formula & space group & system & functional & remark & result & expt. \\
\hline
Cr10W & C2/m & (010)-plane biaxial strain: +0.5% & DFT-HSE06 & - & calculated energy band gap 0.00 eV & - \\
AgEu2Pd2 & C2/c & - & MACE-MPA-0 (machine-learned potential) & - & volume per atom 23.9 Å³/atom & - \\
SeSn2Te & Pmn21 & +2.4% [100] uniaxial strain, lateral dimensions fixed & rev-vdW-DF2 & - & m_h* (harmonic average over directions) 0.254 mₑ; energy difference ΔE with respect to the unstrained lattice 3.183 meV/atom; uniaxial stress (tension positive) 1.420 GPa & - \\
Cd3MgSSe3 & P3m1 & - & DFT-PBEsol & - & K_0 53 GPa & - \\
indium monoantimonide & P-6m2 & - & DFT-HSE06 & - & volume per atom 27.0 Å³/atom & InSb (F-43m): volume = 33.85 Å³/atom (diffraction) \\
C7H4Cl2O & P21 & external pressure of 4 GPa & DSH & - & calculated energy band gap 4.71 eV & - \\
CGe4SiSn4 & P1 & (001)-plane biaxial strain: +0.5% & DFT-PBEsol & - & calculated energy band gap 0.00 eV & - \\
Mo3W4 & R-3m & (0001)-plane biaxial strain: +2.4% & DFT-r2SCAN & - & calculated energy band gap 0.00 eV & - \\
SSeV & Cm & FM ordering & rev-vdW-DF2 & - & E_form -0.88 eV/atom & - \\
Ca3HfO7Ti & I4mm & - & GW (G0W0@r²SCAN) & - & calculated energy band gap 3.70 eV & - \\
Ga6NP5 & P3m1 & (0001)-plane biaxial strain: +1% & DFT-HSE06 & - & calculated energy band gap 0.46 eV & - \\
Ga4Al2As3Bi3 & P3m1 & +3.6% shear strain between [11-20] and [0001] & SevenNet-0 (machine-learned potential) & - & energy difference ΔE with respect to the unstrained lattice 1.699 meV/atom; τ 0.531 GPa & - \\
Zr2TiPt4Si4 & Immm & -1.2% uniaxial strain along [010] & r²SCAN+SOC & - & average DOS within approximately ±0.4 eV of the Fermi level 0.337 states/eV per atom & - \\
Fe2Ni & Immm & (010)-plane biaxial strain: +2% & MACE-MPA-0 (machine-learned potential) & - & volume per atom 11.6 Å³/atom & - \\
NbY5Zn6 & Immm & - & DFT-PBEsol & - & average DOS within approximately ±0.4 eV of the Fermi level 0.825 states/eV per atom & - \\
Ni6TaV2Zn3 & Cmmm & - & DFT-HSE06 & - & volume per atom 12.1 Å³/atom & - \\
CuSbSr2 & Fm-3m & - & DFT-HSE06 & - & E_form -0.64 eV/atom & - \\
AlBFe6Ga & P-6 & FM ordering & MS-PBEl & - & average DOS within approximately ±0.2 eV of the Fermi level 0.618 states/eV per atom; spin polarisation near the Fermi level -49.49 %; largest single-site spin moment (m_max) 2.496 μB & - \\
MgSn4Se5 & I4/m & - & MACE-MPA-0 (machine-learned potential) & - & volume per atom 26.7 Å³/atom & - \\
CuGe4Se5 & Immm & - & SevenNet-l3i5 (machine-learned potential) & - & lowest Γ-point phonon frequency excluding acoustic modes (imaginary reported as negative) -75.60 1/cm & - \\
ZnTe & P42/mnm & - & Stillinger-Weber (force field) & - & volume per atom 31.3 Å³/atom & ZnTe (F-43m): volume = 28.22 Å³/atom (diffraction) \\
Co6MoTi & P-6m2 & (0001)-plane biaxial strain: -3% & SCAN & - & average DOS within approximately ±0.2 eV of the Fermi level 0.707 states/eV per atom & - \\
LaVMnP2 & I-4m2 & - & rVV10 & doubtful & K_0 92 GPa & - \\
H4Li3NaSe4 & P2 & - & DFT-r2SCAN & - & calculated energy band gap 3.27 eV & - \\